Crystal & Space group & Functional & Remark & Calculated E$_g$ [eV] & experiment \\
\hline
Ba3Pt & Pnma & r2SCAN meta-GGA & - & 0.00 & - \\
SnGeSi4 & P2/m & HSE06 hybrid DFT & - & 0.55 & - \\
NOF$_3$ & R3m, No. 160 & HSE06 hybrid DFT & - & 7.82 & - \\
NaLiV$_2$Mo$_2$O$_{12}$ & P1, No. 1 & r²SCAN+rVV10 & - & 2.45 & - \\
Cu3Sn & P63/mmc & r2SCAN meta-GGA & - & 0.00 & Cu3Sn (phase not stated): band gap = 0 eV (a metal, no gap) \\
BeGeN2 & Pmc21 & evGW0 & - & 5.51 & band gap = 4.9 eV (powder, diffuse reflectance) \\
MgSnN$_2$ & Pmc2$_1$, No. 26 & HSE06 hybrid DFT & - & 2.17 & MgSnN2 (alloy, Fm-3m): band gap = 2.3 eV \\
BeTaBO$_5$ & P2$_1$/c, No. 14 & HSE06 hybrid DFT & - & 4.34 & - \\
SnS & Ama2, No. 40 & HSE06 hybrid DFT & - & 0.69 & SnS (Pnma): band gap = 1.06 eV (single crystal, 300 K, indirect, XPS and IPES) \\
NbC$_7$ & P$\bar{4}$3m, No. 215 & r2SCAN meta-GGA & - & 0.00 & - \\
CdBe$_3$Se$_4$ & Pmn2$_1$, No. 31 & DD-r²SCANH with spin-orbit coupling & - & 4.02 & - \\
Li$_5$SbO$_5$ & C2/m, No. 12 & HSE06 hybrid DFT & - & 4.66 & - \\
Tl$_3$PbZrTe$_4$I & C2/c, No. 15 & HSE06 hybrid DFT & - & 0.87 & - \\
SnTe & Pnma, No. 62 & HSE06 hybrid DFT & - & 0.73 & SnTe (NaCl type, Fm-3m): band gap = 0.18 eV (300 K) \\
ZnO & P4/nmm, No. 129 & HSE06 hybrid DFT & - & 2.28 & ZnO (P63mc): band gap = 3.37 eV (powder, 10 K, photoluminescence) \\
ZnSb2O6 & P-31m & HSE06 hybrid DFT & - & 3.47 & ZnSb2O6 (tri-rutile, P42/mnm): band gap = 3.38 eV (single crystal, optical absorption) \\
YInN2 & Pna21 & r2SCAN meta-GGA & - & 1.91 & - \\
Sc2Ti4O11 & Cc & HSE06 hybrid DFT & - & 4.38 & - \\
NdNiGe$_3$ & Cmmm, No. 65 & r2SCAN meta-GGA & 4f levels left out & 0.00 & - \\
CdSc$_2$O$_4$ & Fd$\bar{3}$m, No. 227 & HSE06 hybrid DFT & - & 4.49 & - \\
TiGe$_7$O$_{16}$ & P2, No. 3 & HSE06 hybrid DFT & - & 4.39 & - \\
ScInS2 & R-3m & r²SCAN+rVV10 & - & 0.56 & - \\
AuHg3 & Pm-3m & r2SCAN meta-GGA & - & 0.00 & - \\
Li$_3$Ti$_3$Ta$_2$Co$_5$Ge$_5$ & C2, No. 5 & HSE06 hybrid DFT & - & 1.68 & - \\
Rb2KCu3P2 & R-3m & r²SCAN+rVV10 & - & 1.57 & - \\
LiBa$_2$Mg$_2$Ga$_5$N$_8$ & P2/m, No. 10 & HSE06 hybrid DFT & - & 2.64 & - \\
BeSiN$_2$ & Pca2$_1$, No. 29 & r²SCAN+rVV10 & - & 5.03 & - \\
BeSnP2 & I-42d & r2SCAN meta-GGA & - & 1.21 & - \\
CdIn$_2$SiP$_4$ & I$\bar{4}$2m, No. 121 & HSE06 hybrid DFT & - & 2.06 & - \\
Ba$_3$SrGa$_3$Al$_3$O$_{12}$Te & P1, No. 1 & r2SCAN meta-GGA & - & 2.77 & - \\
Rb$_2$PtAs$_2$ & Cmcm, No. 63 & HSE06 with spin-orbit coupling & - & 1.15 & - \\
Mg$_2$PbAs$_2$ & P$\bar{3}$m1, No. 164 & HSE06 with spin-orbit coupling & - & 0.48 & - \\